Calculated properties

[r²SCAN] monazite-type BiPO4 in P21/c: volume per atom = 12.4 Å³/atom [experiment: BiPO4 (P21/m): volume 13.44 Å³/atom (diffraction)]
[r2SCAN+U] FePtO4 in I41md: volume per atom = 10.7 Å³/atom
[r2SCANh] RbPrO2 in R-3m: volume per atom = 19.2 Å³/atom
[r2SCAN+rVV10] La4O4Se3 in Amm2: volume per atom = 20.9 Å³/atom [experiment: volume 21.02 Å³/atom (298 K, diffraction)]
[HSE06] cubic barium stannate: volume per atom = 14.0 Å³/atom [experiment: volume 13.87 Å³/atom (diffraction)]
[r2SCAN+U] Ra2Mn(OH)6 in P21/c: volume per atom = 11.6 Å³/atom
[r2SCAN+rVV10] Dy3Se2 in R-3m: volume per atom = 25.8 Å³/atom
[HSE06+D3] ZrTeSe in P3m1: volume per atom = 25.9 Å³/atom
[r²SCAN] titanium monotelluride in Pnma: volume per atom = 22.5 Å³/atom [experiment: TiTe (P63/mmc): volume 20.34 Å³/atom (diffraction)]
[r2SCAN+U] vanadium(III) sulfate in P21/c: volume per atom = 12.3 Å³/atom
[r²SCAN] Si2(CN2)N2 in C2, spin-paired calculation: volume per atom = 12.9 Å³/atom
[r2SCAN+rVV10] TlMgPO4·6H2O in Pmn21: volume per atom = 9.2 Å³/atom
[r²SCAN] Ti5N4 in C2/m: volume per atom = 10.5 Å³/atom
[r²SCAN] CuCoS4 in P21/c: volume per atom = 15.0 Å³/atom
[r²SCAN] Y5SeS5 in C2/m: volume per atom = 23.4 Å³/atom
[r2SCAN+rVV10] KCu3Te2 in C2/m: volume per atom = 22.8 Å³/atom [experiment: volume 23.66 Å³/atom (diffraction)]